compound & symmetry & case & method & remark & result & observed \\
\hline
PbFI & - & sheet & DFT (r2SCAN) & - & calculated E$_{g}$^dir 3.126 eV & - \\
In$_{7}$P$_{4}$As$_{3}$ & R3m, No. 160 & R3m configuration, 43% heteroatomic pairs & GW (G₀W₀@r2SCAN) & - & calculated E$_{g}$^dir 0.757 eV & - \\
C$_{6}$H$_{11}$Cl$_{3}$O$_{2}$ & P2$_{1}$/c, No. 14 & - & DD-RSH-CAM & - & calculated E$_{g}$^dir 10.04 eV & - \\
potassium strontium arsenide (KSrAs) & P4/nmm, No. 129 & - & hybrid DFT (HSE06) & - & calculated E$_{g}$^dir 1.626 eV; m$_{h}$* (harmonic average over directions) 0.907 m0; optical transition energy (median) 4.166 eV & - \\
CH7P7O4 & Pc & +1% biaxial strain in the (100) plane & HISS & - & calculated E$_{g}$^dir 2.582 eV; m$_{h}$* (harmonic average over directions) 1.617 m0 & - \\
Pb2Hg6Se4Te3S & Fmm2 & on the lattice of Pb2Cd6Se4Te3S & WC & - & calculated E$_{g}$^dir 0.359 eV & - \\
C$_{18}$H$_{8}$N$_{4}$S$_{2}$ & C2/m, No. 12 & at p = 1 GPa & r2SCAN+D3(BJ) & - & calculated E$_{g}$^dir 0.766 eV & - \\
rubidium hafnium selenide (Rb$_{4}$HfSe$_{4}$) & I$\bar{4}$2m, No. 121 & - & DFT-PBEsol & - & calculated E$_{g}$^dir 2.320 eV & - \\
carbon diselenide & Pa$\bar{3}$, No. 205 & at p = 1.5 GPa & DFT (LDA) & - & calculated E$_{g}$^dir 2.319 eV & - \\
C$_{10}$H$_{8}$I$_{2}$N$_{2}$Pt & C2/c, No. 15 & at p = 2 GPa & HSE03 & - & calculated E$_{g}$^dir 2.175 eV & - \\
stannite copper cadmium germanium selenide & I$\bar{4}$2m, No. 121 & under biaxial strain of -2% in the (001) plane & DFT (r2SCAN) & - & calculated E$_{g}$^dir 0.168 eV & unstrained Cu2CdGeSe4 (I-42m): band gap = 1.29 eV (300 K) \\
C$_{2}$N$_{2}$Te$_{3}$ & Pnma, No. 62 & - & PBEsol+D3(BJ) & - & calculated E$_{g}$^dir 1.413 eV & - \\
dicalcium germanate & P2$_{1}$/c, No. 14 & - & DFT (r2SCAN) & - & calculated E$_{g}$^dir 4.403 eV & - \\
ScGeBiTe4 & - & sheet, +3% biaxial strain in its plane & DFT (LDA) & - & calculated E$_{g}$^dir 0.751 eV & - \\
wolframite-type MgWO4 & P2/c & -1.5% uniaxial strain along [010], other dimensions held & RS-DDH & - & calculated E$_{g}$^dir 5.622 eV & unstrained MgWO4 (wolframite, monoclinic, P2/c): band gap = 4.06 eV \\
lithium bismuth niobium oxide (LiBi$_{2}$NbO$_{6}$) & P2$_{1}$/c, No. 14 & - & hybrid DFT (HSE06) & - & calculated E$_{g}$^dir 3.435 eV; m$_{h}$* (harmonic average over directions) 0.842 m0 & - \\
ordered In$_{0.375}$Ga$_{0.5}$Al$_{0.125}$As & Pm, No. 6 & - & hybrid DFT (HSE06) & - & calculated E$_{g}$^dir 0.708 eV & - \\
magnesium molybdenum nitride (Mg$_{3}$MoN$_{4}$) & Pmn2$_{1}$, No. 31 & under biaxial strain of +1.5% in the (010) plane & DSH & - & calculated E$_{g}$^dir 5.146 eV & - \\
Sn3Ge2SiN8 & R3m & +1% uniaxial strain along [1-100], other dimensions held & DFT-PBEsol & - & calculated E$_{g}$^dir 0.584 eV & - \\
B2 zinc monoxide & - & - & hybrid DFT (HSE06) & doubtful & calculated E$_{g}$^dir 2.145 eV & ZnO (P63mc): band gap = 3.2 eV (300 K) \\
2H-strontium nickelate & - & at p = 9 GPa & GW (G₀W₀@HSE06) & doubtful: the differences between the cells may be largely numerical noise or rounding & calculated E$_{g}$^dir 3.891 eV; optical transition energy (median) 6.373 eV & - \\
dizinc pyrophosphate & P2$_{1}$/c, No. 14 & - & r2SCAN0 & - & calculated E$_{g}$^dir 7.617 eV & - \\
ZrSn$_{2}$S$_{2}$Se$_{4}$ & Cm, No. 8 & at p = 1 GPa & HSE06+D3 & - & calculated E$_{g}$^dir 1.480 eV & - \\
tribarium silicate & I4/mcm, No. 140 & - & hybrid DFT (HSE06) & - & calculated E$_{g}$^dir 5.091 eV & - \\
C48H20Cl4 & P-1 & - & rVV10 & - & calculated E$_{g}$^dir 2.084 eV & - \\
lead hafnium oxide & Ima2, No. 46 & +1.5% [001]/[010] shear strain & mBJ & - & calculated E$_{g}$^dir 3.483 eV & unstrained PbHfO3 (perovskite, Pbam): band gap = 3.4 eV (optical measurement) \\
lead cadmium tin sulfide (Pb$_{2}$CdSn$_{2}$S$_{5}$) & R$\bar{3}$m, No. 166 & - & hybrid DFT (HSE06) & - & calculated E$_{g}$^dir 0.664 eV & - \\
ordered AlTe$_{0.5}$Se$_{0.25}$S$_{0.25}$ & R3m, No. 160 & - & r2SCAN+rVV10 & - & calculated E$_{g}$^dir 1.849 eV & - \\
C$_{5}$H$_{3}$BrN$_{2}$Se$_{2}$ & P1, No. 1 & at p = 4 GPa & r2SCAN+D3(BJ)-ATM & - & calculated E$_{g}$^dir 2.405 eV & - \\
Cs$_{3}$Ag$_{2}$Cl$_{3}$IBr & I$\bar{4}$m2, No. 119 & - & rVV10 & - & calculated E$_{g}$^dir 2.284 eV & - \\
copper(I) dicyanamide & Pnma, No. 62 & under biaxial strain of -2% in the (001) plane & hybrid DFT (HSE06) & doubtful: it relaxed to a cell whose proportions differ from the given one's by over 8% & calculated E$_{g}$^dir 4.673 eV; elastic strain energy 1.951 meV/atom; direction-averaged in-plane stress σ$_{ip}$ (positive for tension) -0.437 GPa & - \\
InBiSSe$_{2}$ & P3m1, No. 156 & - & MN15-L & - & calculated E$_{g}$^dir 1.275 eV & - \\